## Al2SiTe [I-42d], (110) surface
the study of adsorption in HSE06 (starting from r2SCAN's structures) results
CO adsorption energy (HSE06): -0.49 eV

## SnGe4O10 [P-1]
HSE06 hybrid DFT results
calculated minimum direct band gap: 3.47 eV
calculated band gap including spin-orbit coupling: 3.47 eV
D_calc: 6.44 g/cc
formation energy with respect to competing phases: 28 meV per atom

## (01-18)-oriented Hf3Co8Cu surface [R3m]
r2SCAN meta-GGA results
surface energy γ: 2.48 J/m2

## (110)-oriented Al5Ge surface [Cmmm]
GGA-PBEsol results
electron work function: 4.31 eV

## Sc3CO2 [Immm]
r2SCAN+rVV10 results
atomic volume: 11.5 Å³ per atom

## Ti3InN [Pm-3m]
r2SCAN meta-GGA results
calculated energy gap: 0.00 eV

## NiB12S11O54 [P1]
r2SCAN+rVV10 results
remark: the magnetic order is undecided
largest atom-resolved magnetic moment: 0.84 Bohr magnetons
μ_0M: 0.03 T
energy gain of the FM state over the most stable alternative spin configuration: 0.0 meV per magnetic atom

## (130)-oriented Ni5InAl2 surface [Cmmm], spin polarisation off
r2SCAN meta-GGA results
surface energy γ: 1.78 J/m2

## D022 HfAl3
r2SCAN+rVV10 results
net magnetic moment μ: 0.00 μB per atom

## Al7W8ReO32 [P1]
r2SCAN+U results
largest atom-resolved magnetic moment: 1.36 Bohr magnetons
μ_0M: 0.00 T
energy gain of the FM state over the most stable alternative spin configuration: -25 meV per magnetic atom

## Mo5Ge3 [I4/mcm]
r2SCAN meta-GGA results
net magnetic moment μ: 0.00 μB per atom

## Ca2MgSi2O7 [P-42_1m]
HSE06 hybrid DFT results
B (HSE06): 93 GPa
shear modulus (HSE06): 36 GPa
E (HSE06): 97 GPa
measured: bulk modulus 93.5 GPa (powder, synchrotron X-ray diffraction)

## Cr2SiO4 [Fddd]
HSE06 hybrid DFT results
calculated energy gap: 3.94 eV

## (100)-oriented BaZnGeS4 surface [I222]
r2SCAN meta-GGA results
ionization potential: 6.20 eV

## (101)-oriented Ag2Al2Se3S surface [C2]
r2SCAN meta-GGA results
surface energy γ: 0.48 J/m2

## (100)-oriented Ga2Ge2O7 surface [P2_1/c]
HSE06, as a correction to r2SCAN+rVV10 results
HSE06 ionisation potential (IP): 9.85 eV
electron affinity χ calculated with HSE06: 5.32 eV

## Hf2NiAl8 [P4/mmm]
r2SCAN meta-GGA results
net magnetic moment μ: 0.00 μB per atom

## Na4IrO4 [I4/m]
r2SCAN meta-GGA results
elongation of the equilibrium crystal shape: 1
Wulff shape flatness: 1.4
percentage of total facet area from the dominant form in the equilibrium morphology: 46 %
average surface energy of the equilibrium crystal shape: 0.61 J/m2
formation energy of a 5 nm nanoparticle: -1.371 eV per atom
sphericity of the Wulff shape: 0.892

## Ruddlesden-Popper Ba2SnO4 [I4/mmm], start: r²SCAN
GW (G₀W₀@r2SCAN) results
calculated energy gap: 4.80 eV

## TiTaN [Pmn2_1]
r2SCAN meta-GGA results
incompressibility: 248 GPa

## Dy2RuCd2 [I4/mmm]
r2SCAN meta-GGA results
incompressibility: 73 GPa

## GdPd3 [Pm-3m]
r2SCAN meta-GGA results
remark: the magnetic order is undecided
net magnetic moment μ: 0.00 μB per atom
measured: saturation moment per atom 1.75 μB (cubic AuCu3 type, 1.8 K, isothermal magnetisation)

## Hg3InI4 [Cmcm], (010) surface
r2SCAN+rVV10 results
surface energy γ: 0.20 J/m2

## As2TeSe6 [C2/m]
r2SCAN+rVV10 results
net magnetic moment μ: 0.00 μB per atom